DFT results

LDA predicts that GeMgO2 in P4/nmm has a volume per atom of 14.7 Å3/atom.

PBEsol gives AlSe6Sr2Ta in C2/m a volume per atom of 24.5 Å3/atom.

LDA predicts that C4NbTa3 in Pmm2 (+1.5% uniaxial strain along [001]) has a volume per atom of 11.2 Å3/atom.

PBE+D3(BJ) predicts that Mo2ReS6 in P3m1 (-3% biaxial strain in the (0001) plane) has a volume per atom of 16.6 Å3/atom.

When Nb3Sn (Pm-3n) is measured, the volume is 18.42 Å³/atom (diffraction). PBE gives A15 Nb3Sn in Pm-3n a volume per atom of 18.8 Å3/atom.

SevenNet-l3i5 (machine-learned potential) gives AuInMnZr in P4mm (+1% biaxial strain in the (110) plane) (remark: doubtful: it relaxed to a cell whose proportions differ from the given one's by over 8%) a volume per atom of 18.7 Å3/atom.

GFN1-xTB (tight binding) gives Ga3AlAs4 in Pmm2 (+1% biaxial strain in the (100) plane) a volume per atom of 23.7 Å3/atom.

SevenNet-0 (machine-learned potential) predicts that O6Si2Sn in C2/c has a volume per atom of 12.6 Å3/atom.

SevenNet-l3i5 (machine-learned potential) gives Al2AsSb in R3m a volume per atom of 27.1 Å3/atom.

PBE gives NaNdZr2O6 in Fm-3m (at 15 GPa) a volume per atom of 13.1 Å3/atom.

In the lab, unstrained Bi2O2Se (I4/mmm) shows a volume of 18.49 Å³/atom (diffraction). PBEsol+D3(BJ) gives Bi2O2Se in I4/mmm (-0.8% uniaxial strain along [001]) a volume per atom of 17.9 Å3/atom.

PBEsol gives As2Ta in C2/m a volume per atom of 17.7 Å3/atom.

LAK predicts that AlBNP in P3m1 has a volume per atom of 11.6 Å3/atom.

In the lab, RuZr (Pm-3m) at ambient pressure shows a volume of 17.16 Å³/atom (diffraction). PBE predicts that CsCl-type RuZr (at 8 GPa) has a volume per atom of 16.8 Å3/atom.

As measured, NiSi2 (Fm-3m) has a volume of 13.17 Å³/atom (diffraction). PBEsol gives CaF2-type NiSi2 a volume per atom of 13.1 Å3/atom.

PET-OMAD-S (machine-learned potential) gives Pt2SnZn in F-43m (at 16 GPa) a volume per atom of 14.9 Å3/atom.